First-principles data

TiCoSi (space group Pnma), (010) surface, 5.5 Å film by DFT-LDA (remark: doubtful: it includes the strain energy of another functional's geometry) → surface energy γ 3.01 J m⁻²
Mo₂AsP (100) surface (space group Pmn2₁), 6.6 Å film by DFT (PBE) → surface energy γ 1.72 J m⁻²
FeB (001) surface (space group Cmcm), 10.3 Å film by DFT (PBEsol) → total magnetic moment per atom 0.73 Bohr magnetons per atom
CaNi₂Si (space group P6₃/mmc), Zn_{Ni}, 1 in 16 by PET-OMat-S (machine-learned potential) → substitutional energy 0.45 eV
ScInO3 (space group R3c) by DFT-LDA (remark: doubtful: it includes the strain energy of another functional's geometry) → E_form -2.86 eV per atom
SiGe₃O₈ (space group P4̄m2) by DFT (PBE) → crystal density 2.559 g/cm3, average nearest-neighbor distance 1.682 Å, unit-cell parameter a 5.550 Å, c-axis lattice parameter 7.877 Å, mean separation ⟨d⟩ between silicon and its 4 closest neighbors 1.622 Å, mean separation ⟨d⟩ between germanium and its 4 closest neighbors 1.728 Å
MnNiF₄ (space group Cmmm), Bi_{Ni}, 1 in 4 by DFT (PBEsol) → substitutional energy 0.08 eV
PaSb₂, (100)-oriented film, about 9 Å thick, with As for the outermost Sb by DFT (PBEsol) → IP 4.37 eV
Ga6AlInN8 (space group Cm) by MACE-MPA-0+D3(BJ) (machine-learned potential) → excess enthalpy over a mechanical mixture of Cm Ga₃AlN₄ and Cm Ga₃InN₄ 3.695 meV atom⁻¹
TiNb₃Ru₆Al₂ (101̄0) surface (space group P3̄m1), 11.3 Å film by DFT (r2SCAN) → E_vac − EF 3.88 eV
InGaSe₂ (space group R3m), two-dimensional structure, 1 layer by HSE06@PBE → calculated direct band gap 2.426 eV
BiSb₃Se₂Te₄ (space group Pm) by PBE+D3(BJ) → unit-cell parameter a 7.308 Å, cell length b 4.215 Å, c-axis lattice parameter 10.12 Å, crystal density 6.819 g/cm3, average nearest-neighbor distance 2.987 Å, conventional unit-cell parameter β 103.9 °
zinc-blende GaP (space group F-43m), (110) surface, 5.8 Å film by DFT (PBEsol) → calculated band gap 0.30 eV [expt.: bulk GaP (F-43m): band gap 2.26 eV (300 K)]
SnGe₂Se₂Te (space group P3m1) by HSE06@PBE → calculated direct band gap 0.621 eV
In2GaAlSbAs3 (space group Cm) by DFT (PBE) → excess enthalpy over a mechanical mixture of Cm In₂GaAlSb₄ and Cm In₂GaAlAs₄ 31.23 meV atom⁻¹
TaNbC (space group P3m1), neutral Nb_{Ta}, 27-atom cell, from the pure elements by WC (remark: doubtful: it includes the strain energy of another functional's geometry) → E_f 0.18 eV